DFT results

1. Sr3FeN3 [P63/m], neutral N vacancy: DFT-r2SCAN M_tot(with vacancy) − M_tot(pristine) 0.89 μ_B
2. G-La2Si2O7: r²SCAN+rVV10 elongation of the equilibrium morphology 1.11, particle flatness (Wulff model) 1.35, largest {hkl} Wulff area fraction 21 %, Wulff-shape surface energy Σγ_hkl A_hkl/ΣA_hkl 1.249 J m-2, energy of formation for a particle 5 nanometres in size -3.383 eV/atom, Wulff shape sphericity Ψ 0.92
3. CuSc8Al7F48 [No. 2]: DFT-r2SCAN calculated electronic band gap 2.38 eV
4. MoAs [No. 187]: DFT-r2SCAN magnetic moment 0.00 μ_B/atom
5. MgNiAl4 [Cmcm], (112) surface, no spin: DFT-r2SCAN vacuum work function 4.17 eV
6. Sm3GaO6 [No. 36]: G0W0 from r²SCAN (remark: 4f levels left out) calculated electronic energy gap Eg in the G0W0 approximation 5.83 eV
7. Th2AgZn3 [No. 25]: r²SCAN+rVV10 formation energy per atom -0.25 eV/atom
8. PdSeO4 [No. 15]: DFT-HSE06 calculated lowest direct bandgap 3.47 eV, calculated Eg^SOC 3.23 eV
9. SnTe3O8 [No. 206]: DFT-HSE06 calculated electronic band gap 4.65 eV
10. MgRhSi [No. 62]: r²SCAN+rVV10 elongation of the equilibrium morphology 1.12, particle flatness (Wulff model) 1.09, largest {hkl} Wulff area fraction 35 %, Wulff-shape surface energy Σγ_hkl A_hkl/ΣA_hkl 1.61 J m-2, energy of formation for a particle 5 nanometres in size -0.541 eV/atom, Wulff shape sphericity Ψ 0.95
11. Ti2Cr3Si(10-10) [No. 194], spin polarisation off: DFT-r2SCAN vacuum work function 4.15 eV
12. Eu2CdZn [P4/mmm]: r²SCAN+rVV10 volumetric mass density 7.41 g cm⁻³, E_hull (compound itself excluded from the hull) 2 meV/atom, atomisation energy per atom 2.30 eV/atom, DOS at EF 0.69 per eV per atom
13. FeNi5Al2 [No. 55], pair: Al Fe: PET-OMATPES, in a cluster expansion on structures that the potential relaxed and DFT didn't order–disorder Tc (MLIP cluster expansion) 770 K, cluster-expansion antisite content at 1000 K based on a machine-learning force field 34.7 %, ordering energy from an MLIP-based cluster expansion 17 meV/atom
14. CuBC4N4 [No. 215], Li in an interstitial position: the study of a defect (r²SCAN, against HSE06's band edges) defect formation energy for a midgap Fermi level, minimized over the allowed atomic chemical potentials 1.41 eV, midgap interstitial formation energy E_form relative to the elemental phase -0.50 eV
15. YTa2N4 [No. 63]: DFT-r2SCAN formation energy per atom -1.57 eV/atom
16. BaZn2Sb2 [Pnma], (001) surface: r²SCAN+rVV10 surface energy σ 0.66 J m-2
17. orthorhombic MoGe2: r²SCAN, quasi-harmonic to first order mean linear thermal expansion coefficient at room temperature from r2SCAN 7.8 ppm/K, mean αL (r²SCAN, 300–1000 K) 8.3 ppm/K, r2SCAN Grüneisen parameter γ at room temperature 1.62, αV BT (300 K, r²SCAN) 3.93 MPa/K
18. chalcopyrite LiAlTe2: DFT-r2SCAN volumetric mass density 3.98 g cm⁻³, E_hull (compound itself excluded from the hull) -57 meV/atom, atomisation energy per atom 3.28 eV/atom
19. ZrTa2C2 [No. 71]: DFT-r2SCAN ΔE_H* (r2SCAN) -0.985 eV
20. Ta4MoC4 [No. 87]: DFT-PBEsol mean atomic volume 11.7 Å³/atom
21. zincite (ZnO): DFT-HSE06 HSE06 Fermi surface complexity factor for electrons 1, HSE06 conduction-band effective mass in the light-mass direction 0.25 m0, HSE06 electron effective mass along the heaviest direction 0.26 m0, assured electron complexity factor (HSE06) 1, assured DOS mass md* for electrons from HSE06 0.25 m0, minimum vertical separation between the two lowest conduction bands near the CBM (HSE06, up to 5 eV) 4.57 eV
22. TlCu4Te3(102) [No. 123]: DFT-r2SCAN surface energy σ 0.16 J m-2
23. zircon-type ScPO4 [I41/amd]: DFT-r2SCAN EST (electron) 0.70 eV, energy of the self-trapped electron level below the conduction band edge 1.54 eV
24. Zr5Se2S4(10-1) [No. 12]: the study of adsorption in HSE06 (starting from r²SCAN's structures) H adsorption energy (HSE06) -0.02 eV, N adsorption energy (HSE06) 0.37 eV, E_ads(H) − E_ads(N) (HSE06) -0.39 eV
25. MoNiP2 [No. 194], H in an interstitial position: DFT-r2SCAN H binding energy (one added atom) -0.78 eV, lattice volume expansion due to a single hydrogen interstitial 2.4 Å^3, total magnetic moment of the cell with one extra H atom relative to the pristine cell 0.00 μ_B
26. Ca4As2Se [I-42d], (213) surface: DFT-r2SCAN surface energy σ 0.78 J m-2
27. Ag4Cu8WP3S16 [No. 8]: DFT-r2SCAN (remark: the magnetic order is undecided) magnetic moment 0.03 μ_B/atom
28. Sc4S3 [No. 65]: r²SCAN+rVV10 formation energy per atom -1.84 eV/atom
29. Magnéli phase Ti9O17: DFT-r2SCAN mean atomic volume 10.5 Å³/atom; vs experiment: volume 10.45 Å³/atom (diffraction)
30. NbNiB3 [Cmcm], compare: mixture: DFT (LDA) volume in the local-density approximation 8.52 Å³/atom, E_f (LDA) -0.576 eV/atom, LDA max. site moment 0.00 μ_B
31. Sc3IrO6 [No. 148], Cu in an interstitial position: the study of a defect (r²SCAN, against HSE06's band edges) defect formation energy for a midgap Fermi level, minimized over the allowed atomic chemical potentials 3.14 eV, midgap interstitial formation energy E_form relative to the elemental phase 3.02 eV
32. scheelite-type BaWO4 [I41/a]: DFT-r2SCAN volumetric mass density 6.33 g cm⁻³, E_hull (compound itself excluded from the hull) -88 meV/atom, atomisation energy per atom 6.42 eV/atom; vs experiment: density 6.35 g/cm³ (tetragonal)